Calculated properties

Task: estimate the GGA-PBEsol result for TiNb5W2C4 in Pm (+0.8% uniaxial strain along [001]).
Answer: lattice constant a 4.836 Å, lattice constant b 3.049 Å, lattice constant c 10.77 Å, density 9.709 g/cm³, mean distance to the nearest neighbour 2.136 Å and shortest distance from Nb to its first shell of neighbours 2.152 Å

Q: What does PW91 give for ZrNbF6 in Fm-3m (+1% biaxial strain in the (111) plane, other dimensions held)?
A: The density of states within about 0.2 eV of the Fermi level is 1.101 states/eV per atom, the energy relative to the unstrained cell is 2.442 meV/atom and the mean in-plane stress, positive in tension is 1.816 GPa.

Task: estimate the GGA-PBEsol result for La2Zr2O7 in Fd-3m.
Answer: volume 14.1 Å³/atom
In the lab, it shows a volume of 14.26 Å³/atom (diffraction).

Q: What does r²SCAN give for beta-CuBr in P63mc?
A: The calculated smallest direct gap is 0.932 eV.
In the lab, CuBr (γ, F-43m) shows a band gap of 2.91 eV (298 K, direct).

Task: estimate the GGA-PBE result for ordered Ga0.5Al0.5P in P3m1.
Answer: lowest optical phonon at the zone centre (negative if imaginary) 91.24 cm⁻¹

Q: What does LDA give for ordered Sn0.25Ge0.125Si0.625 in Pm (+4.5% biaxial strain in the (100) plane)?
A: The energy relative to the unstrained cell is 41.78 meV/atom and the mean in-plane stress, positive in tension is 6.041 GPa.

Task: estimate the r²SCAN result for SrI2 in Fm-3m (+3% biaxial strain in the (001) plane).
Answer: hole mass (harmonic mean over directions) 0.639 m_e, energy relative to the unstrained cell 12.87 meV/atom and mean in-plane stress, positive in tension 1.543 GPa

Q: What does GGA-PBEsol give for In2GaP3 in Imm2 (+3.38% shear strain between [010] and [100])?
A: The mean distance to the nearest neighbour is 2.419 Å, the shortest distance from In to its first shell of neighbours is 2.525 Å and the longest distance from In to its first shell of neighbours is 2.542 Å.

Q: What does PBE0 give for tetragonal lead titanate in P4mm (-2% biaxial strain in the (001) plane)?
A: The calculated smallest direct gap is 4.552 eV.

Q: What does GGA-PBE give for wurtzite magnesium oxide in P6_3mc (+0.75% biaxial strain in the (0001) plane)?
A: The lattice constant a is 3.337 Å, the lattice constant c is 5.056 Å, the density is 2.746 g/cm³, the mean distance to the nearest neighbour is 1.995 Å, the shortest distance from O to its first shell of neighbours is 1.995 Å and the longest distance from O to its first shell of neighbours is 2.009 Å.
Measurements on unstrained MgO (periclase, Fm-3m) find a density of 3.58 g/cm³ (298 K).

Q: What does GGA-PBEsol give for BaCuBi in P6_3/mmc (at 1 GPa)?
A: The volume is 29.2 Å³/atom.
In experiments on BaCuBi (P63/mmc) at ambient pressure, the volume is 30.43 Å³/atom (diffraction).

Task: estimate the AM05 result for SrPbTi2O6 in P4/mmm.
Answer: formation energy -2.82 eV/atom